Simulation summary

rubidium tetratitanate in C2/m was studied in r²SCANh, where its formation energy per atom equals -3.14 eV per atom.
Within r²SCAN+U, Li4MnGeO6 in C2 is found to have a net magnetic moment μ of 0.00 μB per atom.
Fe3Zr in P63/mmc was studied in DFT (r2SCAN), where its formation energy per atom equals -0.13 eV per atom.
Within DFT (r2SCAN), the (110) surface of MgTe in F-43m is found to have a valence band maximum below the vacuum level of 6.10 eV.
Mn3Ge2 in R-3m was studied in r²SCAN+DMFT at 600 K with a fixed double counting, where its DMFT-calculated visible light transmission (VLT) through a 10 nm metal layer equals 23 %, its band gap in the paramagnetic state (DMFT optics) equals 0.0 eV, its optical spectral weight ratio SW_DMFT/SW_band (0.5 eV cutoff) equals 66 %, its DMFT absorption coefficient at 5000 nm equals 20.2 per μm, its DMFT-calculated reflectivity R at λ = 5000 nm equals 78 % and its share of incident solar energy absorbed by a flat surface in DMFT equals 44.6 %.
NiFe5 in Cmmm was studied in DFT (r2SCAN), where its Ep,mid/Ep,max of the three principal plasma energies equals 0.95, its planar-surface αs equals 36 %, its T_vis (daylight, 10 nm thick film) equals 24 %, its −ε1/ε2 at 633 nm equals 0.23, its reflectivity at 633 nm equals 57 % and its reflectance contrast between polarisations at 633 nm equals 3 points.
WAlO4 in C2/m was studied in Meep, on r²SCAN+U with the gap of HSE06, where its 365 nm extinction ratio as a wire-grid polarizer equals 1.3 dB and its 365 nm transmittance as a wire-grid polarizer equals 95 %.
Bi2Au2Ca3 in Immm was studied in r²SCAN+rVV10, where its cell volume per atom equals 28.1 Å3/atom.
Within DFT (r2SCAN), the (3 1 -1) surface of Ti2Zr2C3 in C2/m is found to have a workfunction of 3.56 eV.
Within Boltzmann equation in the hybrid HSE06, with Cd's mass set to 24.3, Zn3CdO4 in P3m1 (temperature: 300, mass of: Cd, mass: 24.3) is found to have a wave-like tunneling fraction of κL at 300 K from the HSE06 Boltzmann transport equation with one element's atomic mass altered of 0.83 %, a four-phonon scattering fraction for heat-carrying phonons at 300 K (BTE, HSE06, one element's mass changed) of 9.7 %, a MFP above which phonons carry half of the heat at 300 K (HSE06 Boltzmann transport, mass of one element altered) of 62.2 nm, an a-axis lattice thermal conductivity at 300 K (BTE, HSE06, atomic mass of one element modified) of 24.16 W m⁻¹ K⁻¹, a κph,b (300 K, HSE06 BTE, modified mass for one atomic species) of 24.16 W m⁻¹ K⁻¹ and a lattice thermal conductivity along the c axis at 300 K (BTE, HSE06) with the atomic mass of one element altered of 17.35 W m⁻¹ K⁻¹.
Within r²SCAN+rVV10, the (01-18) surface of Y4TeS2 in R-3m is found to have a surface formation energy of 0.79 J/m².
Sc3Co2In4 in P-6 was studied in DFT-PBEsol, where its bulk modulus B0 equals 94 GPa.
Within r²SCAN+U, V2ScO6 in P1 is found to have a cell volume per atom of 10.7 Å3/atom.
Within r²SCAN+D4, tetradymite-type Sb2Te2Se is found to have a cell volume per atom of 31.3 Å3/atom. Experimentally, it has a volume of 30.32 Å³/atom (302 K, diffraction).
beta-gallium(II) selenide was studied in strained cells' stresses (r²SCAN+rVV10), where its longitudinal elastic constant cl (input to AMSET) equals 58 GPa.
Mo7Ti in P4/mmm was studied in phonons alone in r²SCAN, at 300 K, where its mean free path of conduction electrons at 300 K with the r2SCAN meta-GGA equals 14.8 nm.
Within DFT (r2SCAN), Mo3W in Fm-3m is found to have a formation energy per atom of 0.00 eV per atom.
In5CdTm2 in P4/mmm was studied in DFT (r2SCAN), where its density equals 9.05 g/cc, its decomposition energy (negative if stable) equals -2 meV/atom and its electronic DOS g(EF) equals 0.37 per eV per atom.
Within hybrid DFT (HSE06), chalcopyrite InGaP2 in I-42d is found to have a formation energy per atom of -0.42 eV per atom.
Bi3OTe3 in P63/m was studied in r²SCAN+rVV10, where its bulk modulus B0 equals 42 GPa.
AlCdSbTe in R3m (temperature: 600, bands: hse06, doping: 19) was studied in Boltzmann transport at a constant relaxation time (r²SCAN's bands fitted to HSE06's, with spin-orbit coupling), where its Seebeck coefficient at 600 K and a hole concentration of 10¹⁹ cm⁻³ in the constant relaxation time approximation equals 309 uV/K, its hole conductivity effective mass at 600 K and a carrier concentration of 10¹⁹ cm⁻³ equals 0.45 m_e, its p-type complexity factor Nv*K* at 600 K and p = 10¹⁹ cm⁻³ equals 1.3, its peak thermoelectric power factor (PF) for holes at 600 K with a constant relaxation time of 10 fs equals 15.9 μW/(cm K²), its p-type PF_max (best axis, 600 K, τ = 10 fs) equals 16.7 μW/(cm K²) and its p-type power factor anisotropy at 600 K (best-axis peak over worst-axis value at the same doping) equals 1.2.
Within r²SCANh, calcite-type gallium borate is found to have a cell volume per atom of 8.5 Å3/atom. In the lab, it shows a volume of 8.53 Å³/atom (100 K, diffraction).
Within r²SCAN+U, the (0001) surface of 1T-manganese dioxide in P-3m1 is found to have a surface formation energy of 0.04 J/m².
Within hybrid DFT (HSE06), Y2GeO5 in C2/c is found to have a cell volume per atom of 14.2 Å3/atom. Experimentally, it has a volume of 14.09 Å³/atom (300 K, diffraction).
Within r²SCAN+rVV10, Sn2Cd2AsP3 in C2 is found to have a κ_lat along the a axis at 300 K from the phonon Boltzmann equation in r2SCAN of 12.41 W m⁻¹ K⁻¹, a b-axis κl at T = 300 K obtained by solving the BTE with the r²SCAN functional of 11.12 W m⁻¹ K⁻¹, a c-axis κ_lat at 300 K from first-principles Boltzmann transport (r²SCAN) of 12.29 W m⁻¹ K⁻¹, a thermal-conductivity-weighted median phonon mean free path at 300 K from r2SCAN BTE calculations of 328.6 nm, an isotopically pure average lattice thermal conductivity at 300 K (r2SCAN, BTE) of 12.31 W m⁻¹ K⁻¹ and a Γ_4ph/Γ_total of heat-carrying phonons (r2SCAN+vdW, 300 K) of 17.3 %.
Within r²SCAN with the gap of HSE06, with independent particles, strontium orthostannate in Pbam is found to have a film extinction coefficient at 193 nm of 0.32 and an optical constant n of the film at a wavelength of 193 nm of 2.22.
Within r²SCAN, averaged at 300 K, over all directions, Ga5Sc3O12 in Ia-3d is found to have an average effective mass of holes of 4.74 m_e.
Within DFT (r2SCAN), Ba2ZnWO6 in Fm-3m is found to have a cell volume per atom of 13.4 Å3/atom. Experimentally, it has a volume of 13.37 Å³/atom (diffraction).
Within r²SCAN+rVV10, the (111) surface of β-MoB in Cmcm is found to have a surface formation energy of 2.98 J/m².
Within hybrid DFT (HSE06), huntite-type PrGa3B4O12 (remark: 4f levels left out) is found to have a computed smallest valence-to-conduction band separation at the same k-point of 6.77 eV.
Cu2InS3 in Fdd2 was studied in Boltzmann equation in r²SCAN+rVV10 (remark: without scattering by electrons; metallic, and in good metals electrons carry most of the heat; the lattice part leaves out scattering by electrons, so may be too high), where its ratio of κL in the most conductive direction to that in the least conductive at 300 K (Boltzmann transport, r²SCAN) equals 1.20, its minimum over directions of the lattice thermal conductivity κl at 300 K from r2SCAN Boltzmann transport equals 9.04 W m⁻¹ K⁻¹ and its r²SCAN+rVV10 κl,avg at T = 300 K equals 10.22 W m⁻¹ K⁻¹.
Within DFT (r2SCAN), monoclinic lithium metazirconate in C2/c is found to have a cell volume per atom of 10.1 Å3/atom.